Simulation summary

compound & symmetry & system & functional & remark & result & experiment \\
\hline
Be2Ti & Fd-3m & at 9 GPa & PBE & - & atomic volume 10.4 Å³ per atom & - \\
trigonal NbMo3S7Se & No. 156 & - & PBE+D3(BJ) & - & ΔH_f -1.01 eV/atom & - \\
trigonal PbHg2STe2 & No. 156 & - & PBEsol & - & atomic volume 34.2 Å³ per atom & - \\
orthorhombic NbWO4 & No. 65 & (001) plane strained biaxially by +2% & PBE & - & a-axis lattice constant 7.177 Å; lattice parameter b 7.237 Å; unit-cell parameter c 2.757 Å; mass per unit volume 7.902 g/cm^3; average nearest-neighbor distance ⟨d_NN⟩ 2.031 Å; shortest center-to-vertex distance in the Nb coordination polyhedron 2.093 Å & - \\
scheelite strontium tungsten oxide & No. 88 & - & HSE06 & - & computed band gap 5.86 eV & - \\
rhombohedral Ga3NO3 & No. 166 & under uniaxial strain of -1% in the [11-20] direction & PBE & - & average Poisson strain 0.270 % & - \\
rhombohedral Na2Sn2O3 & No. 166 & - & PBE & - & harmonic average of the effective mass of holes over crystal directions 0.241 m_0; G_Hill 22.32 GPa; modulus of elasticity (Hill average) 55.58 GPa; elastic stiffness constant C11 83.31 GPa; elastic stiffness constant C12 26.05 GPa & - \\
NiCuAl2 & P4/mmm & - & PBEsol & - & a-axis lattice constant 2.885 Å; unit-cell parameter c 5.887 Å; mass per unit volume 5.973 g/cm^3; average nearest-neighbor distance ⟨d_NN⟩ 2.497 Å; shortest center-to-vertex distance in the Cu coordination polyhedron 2.554 Å; longest Cu bond length in the first coordination shell 2.944 Å & - \\
orthorhombic SbBN2 & No. 35 & lattice fixed to that of AlBN2 & LDA & - & DOS within ~0.2 eV of E_F 0.296 states/eV per atom; average v_F 4.168 10⁵ m/s & - \\
hexagonal Re3N & No. 187 & (11-20)-plane biaxial strain: +3%, cell clamped out of plane & PET-OMAD-S (machine-learned potential) & - & strain energy 58.10 meV/atom; average in-plane normal stress (+ tensile, − compressive) 23.86 GPa & - \\
delta′-NbN & P63/mmc & - & PBE & doubtful & average v_F 4.496 10⁵ m/s & - \\
Al4PAs2Sb & Cm & - & PBEsol & - & aggregate compressional wave velocity V_P 5.761 km/s; v_t (polycrystal) 3.226 km/s; Debye temperature derived from elastic moduli 371.9 K & - \\
tetragonal Fe2CoNi2 & No. 107 & under uniaxial strain of -3.6% in the [001] direction & PBEsol & - & average Poisson strain 1.362 % & - \\
orthorhombic SiGe & No. 40 & +1.6% strain along the [100] axis, no transverse cell relaxation & PBEsol & - & computed lowest direct bandgap 0.350 eV & - \\
MoSSe & - & two-dimensional structure & PBEsol & doubtful & electron affinity χ 4.37 eV & - \\
NaCl-type terbium monoselenide & - & - & MACE-MPA-0 (machine-learned potential) & - & atomic volume 24.2 Å³ per atom & volume = 23.65 Å³/atom (diffraction) \\